First-principles data

With TPSS, we obtain for Al2 As1 Ga2 Sb3 (Pmm2) an atomic volume of 28.0 Å3/atom.
Calculations on Ge1 Nb2 Si3 W2 (Pm) with mBEEF yield an electronic density of states near the Fermi level (within about 0.2 eV) of 0.452 states/eV per atom.
With DFT (r2SCAN), we obtain for As2 Rh2 Sr1 (P3_221) an atomic volume of 20.5 Å3/atom.
With DFT (PBEsol), we obtain for Co7 Rh1 Ta4 (P-1) an average bond length from Co to its 12 closest atoms of 2.619 Å.
With r2SCAN+rVV10, we obtain for Hf1 S1 Se3 Ti1 (C2) an average bond length from S to its 3 closest atoms of 2.467 Å and an average bond length from Se to its 3 closest atoms of 2.617 Å.
With HSE12s, we obtain for Ag2 Ga2 Sc1 (I4/mmm) (remark: without LO-TO splitting) a highest phonon wavenumber at q = 0 (without LO–TO splitting) of 256 cm⁻¹.
Calculations on Ba3 Ca4 Sb4 Sr1 (Amm2) with DFT (PBEsol) yield an atomic volume of 35.4 Å3/atom.
With DFT (r2SCAN), we obtain for Cu2 Sn3 (P-3m1) an atomic volume of 21.1 Å3/atom.
With hybrid DFT (HSE06), we obtain for Hf1 Mg1 (P4/nmm) (with the lattice vectors of HfCd) an electronic density of states near the Fermi level (within about 0.2 eV) of 0.348 states/eV per atom.
Calculations on Cd1 Mg1 S3 Zn1 (R3m) (uniaxial strain ε = -2% along [11-20]) with DFT (r2SCAN) (remark: without LO-TO splitting) yield a highest phonon wavenumber at q = 0 (without LO–TO splitting) of 369 cm⁻¹.
With HSE12s, we obtain for In2 Te5 (I4/m) a calculated smallest direct gap of 1.750 eV.
With DFT (PBEsol), we obtain for ordered ScW0.5Mo0.5 (P4mm) an electronic density of states near the Fermi level (within about 0.2 eV) of 0.784 states/eV per atom, an average electron speed at the Fermi level of 3.331 10⁵ m/s, a Voigt–Reuss–Hill shear modulus of 58.41 GPa, a VRH Young's modulus of 147.4 GPa, a single-crystal elastic constant C11 of 256.4 GPa and a single-crystal elastic constant C12 of 60.48 GPa.
Calculations on C1 Cl1 O2 Pb1 (C2/m) (biaxially strained by -2% in the (010) plane) with MACE-MPA-0 (machine-learned potential) yield an atomic volume of 17.2 Å3/atom.
With DFT (PBEsol), we obtain for Ag1 Cu1 Ga2 Zr8 (P422) a bulk modulus B0 of 116 GPa.
With PBEsol on HSE06 bands + spin-orbit coupling, we obtain for Mg2SrS3 (P-3m1) an electron mobility (directional average, 300 K) of 53.51 cm2/V·s, an electron mobility in the ab plane at 300 K of 55.58 cm2/V·s, a c-axis electron mobility at 300 K of 49.37 cm2/V·s, a one-third of the trace of the hole mobility tensor at 300 K of 34.30 cm2/V·s, a hole drift mobility μp (⊥ c, T = 300 K) of 20.27 cm2/V·s and a c-axis μp at 300 K of 62.35 cm2/V·s.
Calculations on ordered Sn0.4Si0.2Ge0.4 (R3m) (under an applied pressure of 8 GPa) with hybrid DFT (HSE06) yield an atomic volume of 24.2 Å3/atom.
With DFT (r2SCAN), we obtain for Co2 Ge2 Zn1 (P-3m1) an electronic density of states near the Fermi level (within about 0.2 eV) of 0.607 states/eV per atom.
Calculations on Te (P3121) (-0.5% uniaxial strain along [0001]) with WC yield a calculated band gap of 0.48 eV. In the lab, unstrained Te (P3121) shows a band gap of 0.34 eV (298 K).
With r2SCAN+D3(BJ), we obtain for Cd1 Mg1 S5 Zn3 (R3m) an atomic volume of 20.9 Å3/atom.
With DFT (r2SCAN), we obtain for wurtzite ZnS an atomic volume of 19.6 Å3/atom. When ZnS (P63mc) is measured, the volume is 19.81 Å³/atom (diffraction).
Calculations on Cd1 O5 Si1 Sn1 (C2/c) with optB88-vdW (remark: doubtful) yield a hole effective mass mh* harmonically averaged over directions of 2.761 m0.
Calculations on C1 N3 Nb2 Ru2 (P2/m) with DFT (PBEsol) (remark: without LO-TO splitting) yield a highest phonon wavenumber at q = 0 (without LO–TO splitting) of 680 cm⁻¹.
With WC, we obtain for V2Fe3Al (P4/mmm) (remark: doubtful: it includes the strain energy of another functional's geometry) a heat of formation of -0.30 eV atom⁻¹.
Calculations on AuMg5 (P-62m) with hybrid DFT (HSE06) yield a calculated band gap of 0.00 eV.